First-principles data

* SnHfSr$_{2}$O$_{6}$ in I4/m: MACE-MPA-0 (machine-learned potential) minimum optical phonon frequency ω$_{min}$ at the Γ point (imaginary modes negative) -75.24 cm⁻¹
* Bi$_{2}$Ga$_{2}$CaBa in P2/m, +2.4% axial strain in the [100] direction: GGA-PBEsol unit cell dimension a 4.653 Å, lattice parameter b 4.430 Å, length of lattice vector c 8.966 Å, theoretical density 6.607 g/cm³, average nearest-neighbor distance 2.884 Å, shortest bond length from Ba to its first coordination sphere 3.675 Å
* Mn$_{2}$YNaO$_{6}$ in Pmn2$_{1}$: PBE+U formation energy per atom -2.39 eV per atom
* Sn$_{2}$GeSi$_{5}$ in Cmm2: MACE-MPA-0 (machine-learned potential) bulk modulus B$_{0}$ 69 GPa
* tetragonal ZrO$_{2}$: PET-OMAD-S (machine-learned potential) mean atomic volume 11.1 A^3/atom; vs experiment: volume 11.13 Å³/atom (diffraction)
* Si$_{2}$GeO$_{6}$ in C222, (001) plane strained biaxially by +3%, remaining dimensions unchanged: HSE06@PBE computed energy band gap 5.93 eV
* InAg in P$\bar{6}$m2, ε = +2.25% along [11$\bar{2}$0], all other strain components zero: PET-MAD-S 1.6 (machine-learned potential) (remark: without LO-TO splitting) maximum zone-center phonon frequency (no LO-TO splitting) 138 cm⁻¹
* PtPdSi2 in P21: GGA-PBEsol (remark: doubtful: it relaxed to a cell whose proportions differ from the given one's by over 8%) formation energy per atom -0.69 eV per atom
* Ti$_{2}$ZrPb$_{3}$O$_{9}$ in Cmm2, strained +6.75% in shear between [010] and [100]: MACE-MPA-0 (machine-learned potential) total energy per atom referenced to zero strain 8.811 meV per atom, σ$_{shear}$ 2.838 GPa
* Sn$_{3}$Sr$_{2}$BaO$_{9}$ in P$\bar{3}$m1: PET-OMat-S (machine-learned potential) mean atomic volume 14.2 A^3/atom
* SnSi$_{9}$ in I$\bar{4}$m2: LAK mean atomic volume 21.8 A^3/atom
* CdSe, isolated sheet: DFT-LDA (remark: without LO-TO splitting) maximum zone-center phonon frequency (no LO-TO splitting) 219 cm⁻¹
* cubic HgCsCl$_{3}$, ε = +1.5% along [110], all other strain components zero: GGA-PBE computed energy band gap 0.00 eV
* ZrSnO$_{3}$ in R3m, (0001) plane strained biaxially by -1%: PBE+D3(BJ)-ATM static k value 26.6
* Ge$_{3}$Si$_{3}$N$_{8}$ in R3, (0001) plane strained biaxially by +1.5%: DFT-LDA mean atomic volume 10.4 A^3/atom
* TlAlPt$_{4}$P$_{3}$I$_{3}$ in P3m1, -4.5% axial strain in the [0001] direction: GGA-PBE (remark: doubtful: it relaxed to a cell whose proportions differ from the given one's by over 8%) mean atomic volume 23.3 A^3/atom
* AlB$_{3}$N$_{4}$ in Imm2, external pressure of 3 GPa: r2SCAN+D4 mean atomic volume 9.3 A^3/atom
* Hf$_{2}$SrBaO$_{6}$ in Pmm2, (100) plane strained biaxially by +3%: GGA-PBE out-of-plane strain normal to (100) -1.420 %
* Cr in Im$\bar{3}$m: MACE-MPA-0 (machine-learned potential) G$_{VRH}$ 136.6 GPa, E$_{VRH}$ 334.4 GPa, C11 461.6 GPa, C12 71.71 GPa, C44 107.3 GPa, Hill-averaged Poisson ratio 0.224; vs experiment: shear modulus 115 GPa (293 K, isotropic aggregate), Young's modulus 290 GPa (wire), C11 339.8 GPa (bcc, 298 K), C12 67.8 GPa (bcc, single crystal, 298 K), C44 99 GPa (bcc, 298 K), Poisson's ratio 0.21 (polycrystal, 295 K)
* Zr$_{5}$PbBa$_{4}$O$_{15}$ in P4/mmm: GGA-PBE mean atomic volume 15.0 A^3/atom
* Ta2O5 in Cmmm, +4.5% uniaxial strain along [001], other dimensions held: GGA-PBE average nearest-neighbor distance 1.973 Å, shortest bond length from Ta to its first coordination sphere 1.913 Å, distance from Ta to its farthest first-shell neighbor 2.221 Å
* rocksalt PbTe: GW (G₀W₀@PBE) computed energy band gap 1.07 eV; vs experiment: band gap 0.31 eV (cubic, 298 K)
* SnC$_{7}$ in Cm: GGA-PBE (remark: doubtful: it includes the strain energy of another functional's geometry) formation energy per atom 0.66 eV per atom
* Co$_{3}$Li$_{4}$Si in R32: GGA-PBE formation energy per atom -0.01 eV per atom